gupeiite (Fe3Si) by mBEEF -> density of states within about 0.4 eV of the Fermi level 0.733 states/eV per atom, spin polarisation near the Fermi level -16.25 %, largest spin moment on one atom 2.630 μB; vs lab value: ordered moment 1.35 μB (DO3 ordered, for Fe, polarized neutron diffraction)
tetragonal HfRh2Co [P4/mmm] by rMS-RPBEl -> density of states within about 0.4 eV of the Fermi level 0.737 states/eV per atom, spin polarisation near the Fermi level -23.96 %, largest spin moment on one atom 2.006 μB
trigonal HfZr3Sb2As2 [P3m1], neutral Hf_Sb (next to 3 Hf and 3 Zr), cell size N_atoms = 32 by PBEsol -> density of states within about 0.4 eV of the Fermi level 0.496 states/eV per atom
A15 V3Pd [Pm-3n] by PBEsol+SOC -> density of states within about 0.4 eV of the Fermi level 1.362 states/eV per atom
YRh3P [I4mm], Ag substituting for Rh (12-fold site), 1 in 15 by HSE06 -> density of states within about 0.4 eV of the Fermi level 0.300 states/eV per atom
hexagonal Ti5Ge3 [P63/mcm], Li_Ge, 8.33% Li substitution by LDA -> density of states within about 0.4 eV of the Fermi level 0.837 states/eV per atom
hexagonal Nb2CuZn3 [P63/mmc] by HSE06 -> density of states within about 0.4 eV of the Fermi level 0.641 states/eV per atom
hexagonal Sc2TeSe [P-6m2] by rVV10 -> density of states within about 0.4 eV of the Fermi level 0.790 states/eV per atom
tetragonal La2Pd3AgP4 [P-4m2] by r2SCAN -> density of states within about 0.4 eV of the Fermi level 0.328 states/eV per atom
hexagonal YZnSn [P63/mmc], Pb_Sn, sublattice concentration 1/12 by r²SCAN+SOC -> density of states within about 0.4 eV of the Fermi level 0.173 states/eV per atom
orthorhombic Pd3Au3In2 [Pmmm] by r2SCAN -> density of states within about 0.4 eV of the Fermi level 0.315 states/eV per atom
cubic MgLa3O [Pm-3m], neutral Mg_La, cell size N_atoms = 40 by PBEsol -> density of states within about 0.4 eV of the Fermi level 0.861 states/eV per atom
orthorhombic Hf4AuGeC2 [Amm2] by PBEsol -> density of states within about 0.4 eV of the Fermi level 0.439 states/eV per atom
triclinic Nb7B6S [P-1], pair in the close arrangement by r²SCAN+SOC -> density of states within about 0.4 eV of the Fermi level 0.357 states/eV per atom
hexagonal Y6RuSb2 [P-62m] by r²SCAN+SOC -> density of states within about 0.4 eV of the Fermi level 0.927 states/eV per atom
hexagonal Hf4AuGaN2 [P-6m2], Al_Ga, sublattice concentration 1/4 by r2SCAN -> density of states within about 0.4 eV of the Fermi level 0.337 states/eV per atom